As measured, HFeO2 (Cmcm) has a formation enthalpy of -549.6 kJ/mol (powder, 298.15 K, acid-solution calorimetry). DFT (PBE) predicts that HFeO2 [Cmcm, #63] (initial space group C2/m) has an E_form of -1.1 eV atom⁻¹.
DFT (PBEsol) gives NiAgSe2S2 [P2/m, #10] an E_form of -0.2 eV atom⁻¹.
vdW-DF-C09 predicts that Sr2GaTaN4 [P4mm] (remark: doubtful: it includes the strain energy of another functional's geometry) has an E_form of -1.3 eV atom⁻¹.
PBE+D4 gives In2AlAsSb2 [P3m1] an E_form of -0.1 eV atom⁻¹.
DFT (PBEsol) predicts that Sc3In2N5 [C2/m, #12] has an E_form of -1.2 eV atom⁻¹.
MACE-MPA-0+D3(BJ) (machine-learned potential) gives Ga2TeSe [P-6m2, #187] an E_form of -0.4 eV atom⁻¹.
PET-OMat-S (machine-learned potential) gives FePd3B4 [Pm, #6] an E_form of -0.1 eV atom⁻¹.
DFT (PBEsol) predicts that FePdB2 [I-4m2, #119] has an E_form of -0.2 eV atom⁻¹.
MACE-MPA-0 (machine-learned potential) predicts that Ag2TeO3 [Pma2] (remark: doubtful: it includes the strain energy of another functional's geometry) has an E_form of -0.6 eV atom⁻¹.
MACE-MPA-0 (machine-learned potential) gives a 2D form of Ga2BiSb3Te9 an E_form of -0.2 eV atom⁻¹.
MACE-MPA-0 (machine-learned potential) gives TaSi5C6 [Pm, #6] an E_form of -0.1 eV atom⁻¹.
DFT (PBEsol) predicts that Sr2Pd2Mg [C2/c, #15] has an E_form of -0.6 eV atom⁻¹.
DFT-LDA predicts that InGaO3 [R32] (remark: doubtful: it includes the strain energy of another functional's geometry) has an E_form of -1.9 eV atom⁻¹.
DFT (PBE) gives Be15Dy6Mn8 [R3m, #160] an E_form of 0.0 eV atom⁻¹.
PET-OMat-S (machine-learned potential) predicts that PrAlGe [I41md, #109] has an E_form of -0.7 eV atom⁻¹.
rev-vdW-DF2 gives In2B2N3P [Pmm2] an E_form of 0.1 eV atom⁻¹.
DFT (PBE) predicts that B13Si2 [R-3m, #166] has an E_form of 0.3 eV atom⁻¹.
DFT (PBE) gives MnNiZn2Te4 [Pmm2, #25] (remark: doubtful) an E_form of -0.2 eV atom⁻¹.
r2SCAN meta-GGA predicts that Pb2ZrSnO6 [Fm-3m, #225] has an E_form of -2.1 eV atom⁻¹.
DFT (PBE) gives K2NCl [P-6m2, #187] an E_form of -0.9 eV atom⁻¹.
DFT (PBE) predicts that Pb2NbSnO6 [P4/mmm, #123] (remark: doubtful: it includes the strain energy of another functional's geometry) has an E_form of -1.6 eV atom⁻¹.
DFT (PBE) gives LaLuO3 [P3m1] (remark: doubtful: it includes the strain energy of another functional's geometry) an E_form of -3.3 eV atom⁻¹.
DFT (PBEsol) predicts that Ca4Cl5F3 [P-43m, #215] has an E_form of -2.8 eV atom⁻¹.
DFT (PBE) predicts that ZrHf3O8 [I-42d, #122] has an E_form of -3.5 eV atom⁻¹.